1. IrMo2Al (#123): LDA calculated band gap 0.00 eV
2. hexagonal diamond Si (#194), +2.4% axial strain along [1-100] at fixed cross-section: PBEsol energy relative to the unstrained cell 6.390 meV/atom, uniaxial stress, positive in tension 4.267 GPa
3. FeSi-type OsSi, (111) biaxial strain, ε = +2%: PBE energy relative to the unstrained cell 15.20 meV/atom, mean in-plane stress, positive in tension 8.618 GPa
4. LiNbO3 (#160): PBE energy of formation -2.54 eV per atom [measured: LiNbO3 (rhombohedral, R3c): formation enthalpy = -1342 kJ/mol (powder, 298 K, oxide melt solution calorimetry with thermochemical cycle)]